When ZnHgSeTe [No. 156] (+1.5% biaxial strain in the (001) plane) is calculated with DFT (r2SCAN) (remark: without LO-TO splitting), the maximum zone-center phonon frequency (no LO-TO splitting) is 212 cm-1.
When ZrTa2Ru [No. 99] is calculated with PET-OMAD-S (machine-learned potential) (remark: without LO-TO splitting), the maximum zone-center phonon frequency (no LO-TO splitting) is 208 cm-1.
We ran hybrid DFT (HSE06) on CaCu2Sn2 [No. 12] (-0.5% uniaxial strain along [001]) (remark: without LO-TO splitting) and found that its maximum zone-center phonon frequency (no LO-TO splitting) is 216 cm-1.
We ran BEEF-vdW on 3R-gallium selenide (-0.8% uniaxial strain along [11-20]) (remark: doubtful: the differences between the cells may be largely numerical noise or rounding; without LO-TO splitting) and found that its maximum zone-center phonon frequency (no LO-TO splitting) is 289 cm-1. Experiment gives unstrained GaSe (γ, R3m) a highest zone-centre phonon of 307.4 cm⁻¹ (single crystal, 298 K, A1 mode, Raman scattering).
When ZrMnCoGe [No. 216] (on the lattice of TiMnCoGe) is calculated with DFT-PBEsol (remark: without LO-TO splitting), the maximum zone-center phonon frequency (no LO-TO splitting) is 301 cm-1.
When ZrCuGa [No. 216] is calculated with vdW-DF-cx (remark: without LO-TO splitting), the maximum zone-center phonon frequency (no LO-TO splitting) is 241 cm-1.
We ran DFT-PBEsol on YBiO4 [No. 141] (remark: without LO-TO splitting) and found that its maximum zone-center phonon frequency (no LO-TO splitting) is 688 cm-1.
When CsRbK2Se2 [No. 99] is calculated with DFT-PBEsol (remark: without LO-TO splitting), the maximum zone-center phonon frequency (no LO-TO splitting) is 149 cm-1.
When Ag3Sb [Pmmn] (+2.25% biaxial strain in the (010) plane) is calculated with DFT (r2SCAN) (remark: without LO-TO splitting), the maximum zone-center phonon frequency (no LO-TO splitting) is 142 cm-1.
We ran DFT-PBEsol on TaNbPd4 [No. 47] (remark: without LO-TO splitting) and found that its maximum zone-center phonon frequency (no LO-TO splitting) is 206 cm-1.
When Cd5Ag [No. 123] is calculated with MACE-MPA-0 (machine-learned potential) (remark: without LO-TO splitting), the maximum zone-center phonon frequency (no LO-TO splitting) is 117 cm-1.
When Rb2Cs2ThO4 [No. 12] is calculated with SevenNet-l3i5 (machine-learned potential) (remark: without LO-TO splitting), the maximum zone-center phonon frequency (no LO-TO splitting) is 452 cm-1.
When CoAgTe4 [P2/m] (at 1 GPa) is calculated with DFT (r2SCAN) (remark: without LO-TO splitting), the maximum zone-center phonon frequency (no LO-TO splitting) is 241 cm-1.
We ran hybrid DFT (HSE06) on Sr2HfO4 [No. 55] (+3% biaxial strain in the (001) plane) (remark: without LO-TO splitting) and found that its maximum zone-center phonon frequency (no LO-TO splitting) is 616 cm-1.
When Ba2ScO3F [No. 129] is calculated with SevenNet-l3i5 (machine-learned potential) (remark: without LO-TO splitting), the maximum zone-center phonon frequency (no LO-TO splitting) is 576 cm-1.
We ran MACE-MPA-0 (machine-learned potential) on Ta3Rh [Fm-3m] (remark: without LO-TO splitting) and found that its maximum zone-center phonon frequency (no LO-TO splitting) is 158 cm-1.
When BeHg2Zn2Se5 [No. 119] (+2.4% uniaxial strain along [100], other dimensions held) is calculated with PET-OMAD-S+D3(BJ) (machine-learned potential) (remark: without LO-TO splitting), the maximum zone-center phonon frequency (no LO-TO splitting) is 474 cm-1.
We ran EAM (force field) on Fe2Co [No. 164] (remark: without LO-TO splitting) and found that its maximum zone-center phonon frequency (no LO-TO splitting) is 294 cm-1.
When MgCdSTe [No. 156] (+1% uniaxial strain along [0001], other dimensions held) is calculated with hybrid DFT (HSE06) (remark: without LO-TO splitting), the maximum zone-center phonon frequency (no LO-TO splitting) is 337 cm-1.
We ran DFT-PBEsol on CaPd3ZnAl [No. 10] (on the lattice of CaNi3ZnAl) (remark: without LO-TO splitting) and found that its maximum zone-center phonon frequency (no LO-TO splitting) is 432 cm-1.
We ran optPBE-vdW on silicon phosphide [No. 166] (remark: without LO-TO splitting) and found that its maximum zone-center phonon frequency (no LO-TO splitting) is 538 cm-1. In the lab, SiP (Cmc21) shows a highest zone-centre phonon of 554 cm⁻¹ (polarised Raman).
We ran DFT (LDA) on K2CdZrO4 [No. 82] (remark: without LO-TO splitting) and found that its maximum zone-center phonon frequency (no LO-TO splitting) is 724 cm-1.
We ran PET-OMAD-S (machine-learned potential) on AgAlGe [No. 216] (remark: without LO-TO splitting) and found that its maximum zone-center phonon frequency (no LO-TO splitting) is 228 cm-1.
We ran DFT-PBEsol on CdZn2Se3 [No. 44] (remark: without LO-TO splitting) and found that its maximum zone-center phonon frequency (no LO-TO splitting) is 219 cm-1.